Calculated properties

RbAuCl4 in C2/c / r2SCAN / lattice parameter a 12.463 angstrom / unit cell dimension b 5.905 angstrom / c-axis length 9.984 angstrom / angle β between lattice vectors a and c 101.14 ° [observed: b = 5.902 Å (crystal structure determination, on the paper's own axes)]
KInSe2 in C2/c / BEEF-vdW / lattice parameter a 11.746 angstrom / unit cell dimension b 11.742 angstrom / c-axis length 16.048 angstrom / angle β between lattice vectors a and c 100.48 °